{"formula": "TiW₇", "sg": "Cmmm", "case": "Ta incorporated on the W sublattice (site 1 of 4), 7.14% Ta doping", "xc": "r2SCAN", "unit-cell edge length a [Å]": 3.174, "b [Å]": 4.499, "c [Å]": 17.96, "avg. dopant–NN distance (8 neighbors) [Å]": 2.769, "change in average atomic volume [%]": 0.687}
{"formula": "Cd₂Hg₂MgS₂Te₃", "sg": "Cm", "xc": "r2SCAN", "m_e* [m0]": 0.09}
{"formula": "Pb₂SSe(101̄0) slab", "sg": "R3̄m", "case": "slab thickness = 3.7 Å", "xc": "PBE", "electron affinity χ [eV]": 3.71}
{"formula": "Ba₂Nb₃O₉Sr", "sg": "P3̄m1", "xc": "PBEsol", "density of states within about 0.4 eV of the Fermi energy [states/eV per atom]": 0.239, "alloy formation enthalpy from the Pm3̄m parent compounds SrNbO₃ and BaNbO₃ [meV atom⁻¹]": 1.665}
{"formula": "AsGa₄PSb₂", "sg": "P4̄2m", "xc": "PET-OMat-S (machine-learned potential)", "G_VRH [GPa]": 34.37, "Hill Young's modulus E_H [GPa]": 84.74, "maximum phonon frequency at Γ (simulation cell) [cm^-1]": 296.8, "alloy formation enthalpy from the P4̄3m parent compounds Ga₄As₃P and Ga₄Sb₃P [meV atom⁻¹]": 17.32}
{"formula": "GeSi₃W₂", "sg": "Cmmm", "case": "vanadium incorporated on the W sublattice (next to 10 Si), substituted fraction x = 1/8", "xc": "PBEsol", "ΔE_sub [eV]": -0.41}
{"formula": "In3GaSb4", "sg": "P-43m", "xc": "PET-OMAD-S (machine-learned potential)", "bulk modulus B [GPa]": 42}
{"formula": "CdMgO₄Zn₂(112̄0) slab", "sg": "P3m1", "case": "slab thickness = 8.3 Å", "xc": "PBEsol", "electron affinity χ [eV]": 4.55}
{"formula": "Bi₄Gd₃LaPt₄", "sg": "P4̄3m", "xc": "PBE", "formation energy [eV atom⁻¹]": -1.02}
{"formula": "AlGa₂In₂P₅", "sg": "R3m", "xc": "PET-OMat-S (machine-learned potential)", "G_VRH [GPa]": 38.54, "Hill Young's modulus E_H [GPa]": 97.33, "C11 [GPa]": 123.6, "C12 [GPa]": 41.88, "C13 [GPa]": 35.42, "C33 [GPa]": 143.6}
{"formula": "AlMo₂N₄W(010) slab", "sg": "Cm", "case": "slab thickness = 7.7 Å", "xc": "PBE", "mean nearest-neighbour distance [Å]": 1.924, "distance between the top and bottom atomic planes of the slab [Å]": 6.426, "minimum nearest-neighbour distance [Å]": 1.804}
{"formula": "Fe₅Ni(010) slab", "sg": "Cmmm", "case": "slab thickness = 6.0 Å", "xc": "PBE", "total magnetic moment per atom [μ_B/atom]": 2.38}
{"formula": "Ge₄Si₃Sn", "sg": "P4̄3m", "case": "neutral Si interstitial, 32-atom supercell, referenced to the pure elements", "xc": "BLYP", "formation energy E_f [eV]": 3.99}
{"formula": "CoNiPdSi₆(100) slab", "sg": "Imm2", "case": "slab thickness = 5.7 Å", "xc": "r2SCAN", "surface energy [J m-2]": 1.45}
{"formula": "Bi₇Pt₄Sb", "sg": "R3", "case": "neutral antisite Pt on the Bi sublattice (site 3 of 3), 24 atoms/cell", "xc": "PBEsol", "average outward displacement of the defect's nearest neighbors [Å]": -0.107, "largest displacement magnitude among host-lattice atoms [Å]": 0.306}
{"formula": "Ga₅P₄Sb(100) slab", "sg": "I4̄m2", "case": "slab thickness = 5.9 Å", "xc": "PBEsol", "work function φ [eV]": 4.79}
{"formula": "BiSSbTe₂", "sg": "R3m", "case": "2D sheet, 3 layers thick", "xc": "PBE+D3", "remark": "doubtful", "electron affinity χ [eV]": 4.14}
{"formula": "PtS₂Se₂Sn", "sg": "Pm", "case": "2D sheet, 3 layers thick", "xc": "PBE", "remark": "doubtful", "ionization energy [eV]": 4.96}
{"formula": "MgZnSe2", "sg": "R3m", "case": "(11-20) surface, 8.2 Å film", "xc": "PBE+D3(BJ)", "ionization energy [eV]": 5.99}
{"formula": "galena (PbS)", "sg": "Fm-3m", "case": "(110) surface, 8.5 Å film", "experiment": "PbS (Fm-3m): electron affinity = 4.6 eV (300 K)", "xc": "PBE", "electron affinity χ [eV]": 3.25}
{"formula": "CSeY₂(112̄0) slab", "sg": "R3̄m", "case": "slab thickness = 5.6 Å", "xc": "PBEsol", "density of states within about 0.2 eV of the Fermi energy [states/eV per atom]": 0.595}
{"formula": "HfO₄Zr(100) slab", "sg": "P2₁", "case": "slab thickness = 5.1 Å", "xc": "PBEsol", "ionization energy [eV]": 7.43}
{"formula": "TiGeSb", "sg": "P4/nmm", "case": "(100) surface, 5.5 Å film", "xc": "PBEsol", "surface energy [J m-2]": 1.55}
{"formula": "GeHfN₄O₂Si₂", "sg": "P1", "xc": "MACE-MPA-0 (machine-learned potential)", "G_VRH [GPa]": 37.12, "Hill Young's modulus E_H [GPa]": 97.33, "maximum phonon frequency at Γ (simulation cell) [cm^-1]": 912.4, "alloy formation enthalpy from the Cm parent compounds GeSiN₂O and HfSiN₂O [meV atom⁻¹]": 40.59, "Poisson's ratio (Voigt–Reuss–Hill average)": 0.311, "longitudinal sound velocity v_l (polycrystalline) [km/s]": 5.328}
{"formula": "Hf2ZrCN2", "sg": "Fmm2", "xc": "PET-OMAD-S (machine-learned potential)", "volume [Å³ per atom]": 11.8}
{"formula": "AlGaP₂", "sg": "R3m", "case": "Si incorporated on the Ga sublattice, 14.3% Si doping", "xc": "PBE", "unit-cell edge length a [Å]": 3.871, "c [Å]": 19.11, "avg. dopant–NN distance (4 neighbors) [Å]": 2.301, "change in average atomic volume [%]": -0.958}
{"formula": "Al₃Ga₂InP₆", "sg": "Cm", "case": "neutral Al vacancy (site 3 of 3), 36 atoms/cell", "xc": "PBEsol", "net spin magnetization integrated over the cell [μB]": 0.999, "maximum spin magnetic moment on a single atom [μB]": 0.187}
{"formula": "O3-CoLiO₂(112̄0) slab", "case": "slab thickness = 7.0 Å", "experiment": "CoLiO2 (R-3m): work function = 4.36 eV (p-type)", "xc": "PBEsol", "work function φ [eV]": 4.34}
{"formula": "Ba3BAsO3", "sg": "P63/mmc", "xc": "PBE", "computed largest gap near E_F [eV]": 1.541, "computed HOMO-LUMO energy gap ΔE_HL [eV]": 1.541}
{"formula": "GeRu(110) slab", "sg": "Pm3̄m", "case": "slab thickness = 4.3 Å", "xc": "PBEsol", "remark": "doubtful: it includes the strain energy of another functional's geometry", "surface energy [J m-2]": 1.75}
{"formula": "C₃HfNbTa", "sg": "I4mm", "xc": "vdW-DF", "density of states within about 0.4 eV of the Fermi energy [states/eV per atom]": 0.320}
{"formula": "rock-salt FLi", "experiment": "volume = 8.17 Å³/atom (diffraction)", "xc": "r2SCAN", "volume [Å³ per atom]": 7.9}